Calculated properties

optB86b-vdW run on lead bismuth oxyiodide (Cmcm, no. 63) finished: mean atomic volume = 23 Å³ per atom
r2SCAN run on PtUO4 (P21/c) finished: mean atomic volume = 14 Å³ per atom
PBEsol run on Pt2PaLu (Amm2, no. 38) finished: mean atomic volume = 21 Å³ per atom
r2SCAN run on Ru2NbSn (I4/mmm) finished: mean atomic volume = 16 Å³ per atom
r²SCAN+U run on InNiNaF6 (P4_2nm, no. 102) finished: mean atomic volume = 13 Å³ per atom
r2SCAN run on ScLi2RbSb2 (P-3m1, no. 164) finished: mean atomic volume = 27 Å³ per atom
r²SCAN+rVV10 run on Ag2CsF5 (C2/c, no. 15) finished: mean atomic volume = 18 Å³ per atom
r2SCAN run on Be2Fe (Fd-3m, no. 227) finished: mean atomic volume = 9 Å³ per atom; vs measured: Be2Fe (P63/mmc): volume = 8.84 Å³/atom (diffraction)
r²SCAN+U run on cubic perovskite NiAgF3 finished: mean atomic volume = 12 Å³ per atom
r2SCAN run on silver hexafluorotantalate (P4_2/mcm, no. 132) finished: mean atomic volume = 15 Å³ per atom; vs measured: volume = 14.98 Å³/atom (diffraction)
PBE run on WSi (I4_1/amd, no. 141) finished: mean atomic volume = 16 Å³ per atom
r2SCAN run on AlPtLaSi2 (I4mm, no. 107) finished: mean atomic volume = 19 Å³ per atom
r2SCAN run on TlPd3MgNa (P-6m2, no. 187) finished: mean atomic volume = 20 Å³ per atom
r2SCAN run on Ba3Cr2O8 (R-3m) finished: mean atomic volume = 16 Å³ per atom; vs measured: volume = 15.68 Å³/atom (296 K, diffraction)
HSEsol run on SrCs2Br2Cl2 (I4/mmm, no. 139) finished: mean atomic volume = 40 Å³ per atom
r2SCAN run on BaNiIn2 (Cmcm) finished: mean atomic volume = 26 Å³ per atom
r²SCAN+U run on lithium nickel vanadate (Imma, no. 74) finished: mean atomic volume = 10 Å³ per atom
r2SCAN run on MnY2H6 (Fm-3m, no. 225) finished: mean atomic volume = 9 Å³ per atom
PBE run on AlBe4PS4 (P2_1, no. 4) finished: mean atomic volume = 16 Å³ per atom
r2SCAN run on VMgTlO4 (P6_3, no. 173) finished: mean atomic volume = 17 Å³ per atom
PBE run on Mn5Ni2O12 (P-1, no. 2) finished: mean atomic volume = 10 Å³ per atom
r²SCAN+rVV10 run on GaZn2Se2 (Pmm2, no. 25) finished: mean atomic volume = 22 Å³ per atom
r²SCAN+U run on Co2BaKO4 (I-4, no. 82) finished: mean atomic volume = 15 Å³ per atom
r2SCAN run on Be2TcN3 (P63/mmc) finished: mean atomic volume = 8 Å³ per atom
r2SCAN run on Co3Mn3B2C (P-62m, no. 189) finished: mean atomic volume = 9 Å³ per atom
r²SCAN+rVV10 run on Sn3Cs4Br12 (R3m, no. 160) finished: mean atomic volume = 37 Å³ per atom
r2SCAN run on CsBeTaO4 (F-43m) finished: mean atomic volume = 18 Å³ per atom
HSE06+D3 run on lutetium oxychloride (P4/nmm, no. 129), spin-unpolarized finished: mean atomic volume = 16 Å³ per atom
PBE run on SnNiTh (F-43m, no. 216) finished: mean atomic volume = 24 Å³ per atom; vs measured: volume = 23.35 Å³/atom (diffraction)
r²SCAN+rVV10 run on AgTeBr (P4_1, no. 76) finished: mean atomic volume = 31 Å³ per atom
r²SCAN+rVV10 run on CsCr2F6 (P212121) finished: mean atomic volume = 15 Å³ per atom
PBE run on lead(II) iodide (P-3m1, no. 164) finished: mean atomic volume = 49 Å³ per atom; vs measured: volume = 41.79 Å³/atom (diffraction)